First-principles data

| Formula | Space group | Method | Volume [Å³ per atom] | experiment |
|---|---|---|---|---|
| Mg2AgLuS4 | #65 | r2SCAN meta-GGA | 19.4 | - |
| NiNa6Si2 | #164 | r2SCAN meta-GGA | 29.8 | - |
| Cd2Sc2O | #129 | r2SCAN+rVV10 | 18.6 | - |
| Nb6SnAs | Pm-3 | r2SCAN+rVV10 | 17.6 | - |
| CsCuO | Cmcm | r2SCAN+U | 25.9 | volume = 25.60 Å³/atom (diffraction) |
| CsSH | I4/m | r2SCAN meta-GGA | 26.3 | - |
| ScTeI | #59 | rev-vdW-DF2 | 33.2 | - |
| Y3CN | #70 | r2SCAN meta-GGA | 19.3 | - |
| Mo2V2LiNaO12 | #146 | r2SCAN+rVV10 | 11.4 | - |
| Y3C4I2 | #12 | r2SCAN+D4 | 21.1 | - |
| Ni11GaGe4Si2O24 | P-3m1 | r2SCAN meta-GGA | 9.8 | - |
| Tc3H | #167 | r2SCAN meta-GGA | 11.1 | - |